SevenNet-0 (machine-learned potential) gives Zn₂P₂O₇ [C2/c] a mean atomic volume of 11.8 Å^3/atom. In experiments on Zn2P2O7 (C2/c), the volume is 10.96 Å³/atom (diffraction).
DFT-HSE06 gives Zr₃LuN₄ [Pm3̄m] a density of states N(E) averaged over approximately E_F ± 0.2 eV of 0.203 states/eV per atom.
PBEsol0 predicts that Al₂In₅As₅Sb₂ [R3m] has a calculated E_gap of 0.50 eV.
DFT-r2SCAN predicts that alpha-Li₂O (uniaxial strain ε = +1.5% along [111]) has a calculated direct gap E_g,dir of 6.010 eV.
r2SCAN+SOC predicts that TiNb2C2 [Immm] has a mean atomic volume of 12.9 Å^3/atom.
DFT-PBEsol gives Mg3CdTe4 [P-43m] (at 4 GPa) (remark: without LO-TO splitting) a highest-frequency Γ mode without LO–TO splitting of 298 1/cm.
PBE0 predicts that ordered BaSe₀.₇₅Te₀.₂₅ [I4/mmm] (uniaxial strain ε = +1% along [110]) has a calculated direct gap E_g,dir of 3.302 eV.
DFT (LDA) gives 1T-PdSe₂ (uniaxial strain ε = -2% along [0001]) a mean atomic volume of 18.5 Å^3/atom. Experimentally, unstrained PdSe2 (Pbca) has a volume of 21.20 Å³/atom (diffraction).